Computed values

KAsF₄ in C2
functional: DFT-PBEsol
cell volume per atom: 17.1 Å³ per atom

GaCoRuGe(110) in F4̄3m, film thickness 4.2 Å
functional: r²SCAN+rVV10
remark: doubtful
net magnetization: 0.36 Bohr magnetons per atom

SmKF₄ in Pnma
functional: SevenNet-l3i5+D3(BJ) (machine-learned potential)
cell volume per atom: 14.8 Å³ per atom
measured: volume = 15.10 Å³/atom (diffraction)

MgLaPd2Ge2 in P-3m1, (10-10) surface, 7.5 Å film
functional: hybrid DFT (HSE06)
workfunction: 4.54 eV

Ta₃HfSb₄ in R3
functional: DFT-PBEsol
bulk modulus: 150 GPa

CoRhNb₂ in P4/mmm, neutral Co vacancy (V_Co), 32-atom supercell, referenced to the pure elements
functional: DFT (r2SCAN)
E_f: 1.64 eV

IrMgSrO₆ in P312, neutral native Sr interstitial (Srᵢ), 27-atom supercell, referenced to the pure elements
functional: AM05
remark: doubtful: it includes the strain energy of another functional's geometry
E_f: -5.04 eV

AlLiSi₂O₆ in C222
functional: rigid-ion Morse (force field)
cell volume per atom: 13.0 Å³ per atom
measured: AlLiSi2O6 (C2/c): volume = 9.73 Å³/atom (297 K, diffraction)

SnPt₉Mn₂ in P4/mmm, neutral Pt vacancy (V_Pt) (site 2 of 4), 24-atom supercell, referenced to the pure elements
functional: DFT-PBEsol
E_f: 1.75 eV

ordered Ga₀.₆₂₅Al₀.₃₇₅P in Cm, neutral Ga vacancy (V_Ga) (site 1 of 5), 32 atoms/cell
functional: DFT-PBEsol
remark: doubtful
net spin magnetic moment per cell: 0.444 μ_B
largest local magnetic moment (spin contribution): 0.138 μ_B

CdPb₂S₂Se in I4/mmm, Al dopant on a Pb site (Al_Pb), site fraction 1/10
functional: PET-OMat-S (machine-learned potential)
substitution energy: -0.40 eV

ZnPd₅P in P4/mmm, neutral P on the Zn site (P_Zn), 28 atoms/cell
functional: hybrid DFT (HSE06)
DOS within ~0.4 eV of E_F: 0.245 states/eV per atom

AuCs₂As in Cmcm, neutral As vacancy (V_As), 32 atoms/cell
functional: DFT (r2SCAN)
remark: doubtful: the moment doesn't fit the electron count, so bands are partly filled on this k-mesh
theoretical widest gap in the density of states around E_F: 0.817 eV
theoretical HOMO-LUMO gap: 0.000 eV

Mo₄W₃Ta₄ in C2/m
functional: hybrid DFT (HSE06)
DOS within ~0.4 eV of E_F: 0.453 states/eV per atom

Mg3Se2Te in Cc
functional: DFT-PBEsol
theoretical widest gap in the density of states around E_F: 2.209 eV
theoretical HOMO-LUMO gap: 2.209 eV

Ga₂Sr₄SiGeN₂ in Pm
functional: DFT (r2SCAN)
crystal density: 4.411 g cm⁻³
average nearest-neighbor distance: 2.288 Å
lattice constant a: 6.916 Å
unit-cell parameter b: 4.050 Å
length of lattice vector c: 8.774 Å
β (conventional cell): 108.6 degrees

Rh2Pd3 in R-3m
functional: hybrid DFT (HSE06)
remark: doubtful: it includes the strain energy of another functional's geometry
formation energy from the elements: 0.02 eV/atom

Mg3Zn3S4Se2 in Cm, Al substituting for Zn (site 1 of 3), 11.1% Al
functional: hybrid DFT (HSE06)
remark: doubtful
net spin magnetic moment per cell: 0.500 μ_B
largest local magnetic moment (spin contribution): 0.044 μ_B

W₂Nb₂STe₇ in P3m1, Sb dopant on a S site (Sb_S), site fraction 1/4
functional: HISS
DOS within ~0.4 eV of E_F: 0.378 states/eV per atom

ZrHf₂S₄Se₂ in P3̄m1, neutral native Zr interstitial (Zrᵢ), 36 atoms/cell
functional: DFT (r2SCAN)
remark: doubtful
net spin magnetic moment per cell: 0.444 μ_B
largest local magnetic moment (spin contribution): 0.044 μ_B

Ga₄V₂Zr(101) in I4/mmm, film thickness 8.0 Å
functional: hybrid DFT (HSE06)
remark: doubtful: it includes the strain energy of another functional's geometry
surface formation energy: 1.67 J m-2

Mn₂TaS₆, 2D form
functional: hybrid DFT (HSE06)
largest local magnetic moment (spin contribution): 3.042 μ_B

Ti₄N₅(100) in I4/m, film thickness 13.2 Å
functional: BEEF-vdW
remark: doubtful: it includes the strain energy of another functional's geometry
surface formation energy: 1.33 J m-2

VNb₇ in I4/mmm, Cr dopant on a vanadium site (Cr_V), site fraction 1/4
functional: MACE-MPA-0 (machine-learned potential)
substitution energy: 0.14 eV